Sr4Ni3PdIn4 (Pm, No. 6), -2% biaxial strain in the (010) plane by GGA-PBEsol -> density of states within about 0.4 eV of the Fermi level 0.633 states/eV per atom, mean in-plane stress, positive in tension -1.644 GPa
RbLiGeF6 (P312, No. 149), +1% biaxial strain in the (11-20) plane by HSE06 -> calculated band gap 8.6 eV
Mg3TiRh4 (P4/mmm, No. 123) by LAK -> density of states within about 0.2 eV of the Fermi level 0.350 states/eV per atom
CuCoCl3Br (P1) by GGA-PBEsol -> density 3.420 g/cm³, mean distance to the nearest neighbour 2.208 Å, lattice constant a 5.427 Å, lattice constant b 5.477 Å, lattice constant c 6.292 Å, mean distance from the Co site to its 4 nearest neighbours 2.208 Å
ZrHfO4 (Pmmm) by r²SCAN -> volume 13 Å³/atom
ordered SbGaS0.5Se2.5 (Cm, No. 8), +0.75% uniaxial strain along [001] by PET-MAD-S 1.6+D3(BJ) (machine-learned potential) -> volume 24 Å³/atom
Pt3Mn4 (R3, No. 146) by HSE06 (remark: not the ground state) -> calculated band gap 0.0 eV
ordered Si0.5Ge0.5O2 (Cmmm, No. 65) by r²SCAN -> lowest optical phonon at the zone centre (negative if imaginary) 196.2 cm⁻¹
NiWS4 (P2/c, No. 13) by r²SCAN -> calculated band gap 0.0 eV
ferroelectric orthorhombic hafnium dioxide, -1.5% uniaxial strain along [001] by optB88-vdW -> calculated band gap 4.4 eV [experimental value: unstrained HfO2 (amorphous): band gap = 5.7 eV (electron energy loss spectroscopy)]
Cu2NiSn (P4/mmm, No. 123), -1.5% uniaxial strain along [110] by rMS-RPBEl -> volume 13 Å³/atom [experimental value: unstrained Cu2NiSn (Fm-3m): volume = 13.26 Å³/atom (diffraction)]
Ag8Co (I4/mmm) by HSE12 (remark: not the ground state) -> volume 17 Å³/atom
Li2ReSe3 (R-3c, No. 167) by r²SCAN -> density of states within about 0.4 eV of the Fermi level 0.508 states/eV per atom
HfMoS2Te2 (P3m1, No. 156) by r²SCAN+rVV10 -> calculated band gap 0.0 eV
HfGeO4 (Pmmn) by LAK (remark: doubtful: it includes the strain energy of another functional's geometry) -> formation energy -2.7 eV/atom
La4PdAuSn8 (Cm, No. 8) by MACE-MPA-0 (machine-learned potential) -> lowest optical phonon at the zone centre (negative if imaginary) 17.28 cm⁻¹